Calculated properties

alpha-InCuSe₂, (110) face, t_film = 6.1 Å by PET-OMAD-S (machine-learned potential) => E_surf 0.35 J/m2
lautite (CuAsS) [#62], (100) face, t_film = 11.3 Å by PBEsol => E_surf 0.48 J/m2
scheelite-type ReAgO₄, (001) face, t_film = 5.7 Å by r2SCAN => computed electronic band gap 2.23 eV
MgCuP [Pnma], neutral Mg vacancy, 24-atom cell by r2SCAN => average outward movement of the atoms coordinating the defect site -0.004 Å, largest host-atom relaxation distance 0.109 Å
1T'-MoTe₂ by r2SCAN (remark: doubtful: it includes the strain energy of another functional's geometry) => E_f -0.26 eV per atom; vs expt.: formation enthalpy -84 kJ/mol, or -0.2902 eV/atom (powder, 298.15 K, quoted from O'Hare and Hope)
VLi₆Br₈ [#225] by PET-OMat-S (machine-learned potential) => Poisson's ratio (Voigt–Reuss–Hill average) 0.252, polycrystalline P-wave velocity 3.345 km/s, polycrystalline transverse sound velocity 1.925 km/s, Debye temperature ΘD from the average sound velocity 226.2 K
GeTe, (100) slab, ~12 Å thick, outermost Ge replaced by Sn by r²SCAN+rVV10 (remark: doubtful) => work function Φ 3.56 eV
zinc blende InP [#216], neutral P monovacancy (V_P), 32-atom supercell by r²SCAN+D4 (remark: doubtful) => net magnetic moment of the simulation cell (spin only) 0.333 μ_B, maximum atom-resolved spin moment 0.015 μ_B